Compound, Space group, System, experiment, Functional, Remark, Result
CdHgZnTe3, Imm2, biaxially strained by -3% in the (001) plane, -, GLLB-SC, -, electron effective mass 0.05 m₀
AlNbO4, Cmmm, +2% [001] uniaxial strain, -, SevenNet-l3i5 (machine-learned potential), -, softest optical mode frequency at q = 0 (negative if unstable) -126.4 1/cm
Ag2PdO2, Immm, -, -, PET-OMat-S (machine-learned potential), -, softest optical mode frequency at q = 0 (negative if unstable) 39.90 1/cm
MoRh9, P-6m2, -, -, PET-MAD-S 1.6 (machine-learned potential), -, compression modulus 246 GPa
hcp Cu, P6_3/mmc, -, Cu (Fm-3m): volume 11.83 Å³/atom (diffraction), GGA-PBEsol, -, average volume per atom 11.5 A^3/atom
AuCu3-type LaSn3, -, -, "a = 4.778 Å (polycrystal, powder X-ray diffraction)", GGA-PBE, -, mass per unit volume 7.341 g/cm3; mean nearest-neighbour (NN) spacing 3.408 Å; a 4.820 Å; Sn-site bond length averaged over the 12 nearest neighbours 3.408 Å
CuSbSe2O8, Pm, -, -, SCAN, doubtful, harmonic mean of the directional hole effective masses 0.930 m₀
Si, C2/m, biaxially strained by -0.8% in the (001) plane, -, PET-OMat-S (machine-learned potential), -, softest optical mode frequency at q = 0 (negative if unstable) 103.6 1/cm
VNbO4, Pbcn, -, -, SCAN, -, largest atomic spin magnetic moment 1.716 μ_B
HfWVC3, P-3m1, at 10 GPa, -, GGA-PBE, -, theoretical VBM–CBM gap 0.00 eV
ZrNCl, -, "two-dimensional crystal, biaxially strained in plane by +2.4%", -, GGA-PBEsol, -, E_strain 14.24 meV/atom; mean normal membrane stress (tension positive) 3.918 N/m
Be3B2O6, P4_2/mnm, -, -, GGA-PBEsol, -, theoretical VBM–CBM gap 7.41 eV
Zr6NbN7, R-3m, biaxially strained by -1.5% in the (0001) plane, -, BLYP, -, average DOS within approximately ±0.4 eV of the Fermi level 0.335 states/eV per atom
orthorhombic SnSe, Pnma, shear strain of +0.75% between the [001] and [100] directions, -, rev-vdW-DF2, -, mean nearest-neighbour (NN) spacing 2.780 Å; shortest center-to-vertex distance in the Se coordination polyhedron 2.779 Å; longest Se bond length in the first coordination shell 2.827 Å
ZrWMo2N4, P2/m, at 1.5 GPa, -, AM05, -, average DOS within approximately ±0.2 eV of the Fermi level 0.430 states/eV per atom
AuAl2, P-3m1, -, -, AM05, -, average DOS within approximately ±0.2 eV of the Fermi level 0.253 states/eV per atom